Calculated properties

At the r²SCAN level, Ta4FeAl (space group P4/mcc) shows an atomic volume of 17 Å3/atom.

According to r²SCAN, V2MoNi (space group P4/mmm) has an atomic volume of 13 Å3/atom.

According to r2SCAN+rVV10, BaSrAsBr (space group R3m, #160) has an atomic volume of 35 Å3/atom.

According to r²SCAN, Mg2Pt3Zn2 (space group C2/m, #12) has an atomic volume of 16 Å3/atom.

According to r2SCAN+rVV10, CsHg2InBr4 (space group P1, #1) has an atomic volume of 36 Å3/atom.

According to r2SCAN+rVV10, Rb6H2I3Br (space group C2/m) has an atomic volume of 40 Å3/atom.

According to r2SCAN+U+rVV10, CsNiScBr6 (space group P312, #149) has an atomic volume of 35 Å3/atom.

According to r2SCAN+rVV10, Rb10Te4Se (space group I4/m, #87) has an atomic volume of 49 Å3/atom.

At the r2SCAN+U level, Ra2GdNpO6 (space group Fm-3m, #225) shows an atomic volume of 17 Å3/atom.

According to r²SCAN, GdScV2O8 (space group I-4m2, #119) has an atomic volume of 13 Å3/atom.

According to r2SCAN+U+rVV10, FeBrCl (space group Cmc2_1, #36) has an atomic volume of 24 Å3/atom.

According to r²SCAN, UB2C (space group Pmma, #51) has an atomic volume of 11 Å3/atom.

At the r2SCAN+U level, BaCoO2Cl (space group Cmcm, #63) shows an atomic volume of 21 Å3/atom.

At the r²SCAN level, Fe3Pt6Cu (space group P21/m) shows an atomic volume of 14 Å3/atom.

According to r2SCAN+rVV10, C8HF7N2 (space group P3_2, #145) has an atomic volume of 11 Å3/atom.

According to r²SCAN, TiAgAl (space group Cmcm, #63) has an atomic volume of 16 Å3/atom.

At the r²SCAN level, Rb2KCoH6 (space group Fm-3m) shows an atomic volume of 15 Å3/atom.

According to r²SCAN, Ba2AgSi3 (space group Fddd) has an atomic volume of 27 Å3/atom. In the lab, it shows a volume of 26.30 Å³/atom (diffraction).

At the r²SCAN level, Ba2Ag5CmS6 (space group C2/m) shows an atomic volume of 24 Å3/atom.

At the r²SCAN level, In8Sb (space group I4/mmm, #139) shows an atomic volume of 27 Å3/atom.

According to r²SCAN, YAuZn (space group P-62m, #189) has an atomic volume of 21 Å3/atom.

At the r2SCAN+rVV10 level, C11H10O3 (space group P21) shows an atomic volume of 9 Å3/atom. In experiments on it, the volume is 10.04 Å³/atom (173 K, diffraction).

At the r2SCAN+U level, WO(PO4) (space group Fddd) shows an atomic volume of 13 Å3/atom. Measurements on WO(PO4) (Pna21) find a volume of 13.67 Å³/atom (diffraction).

According to r2SCAN+rVV10, LiMgBrCl2 (space group P2_1/m, #11) has an atomic volume of 22 Å3/atom.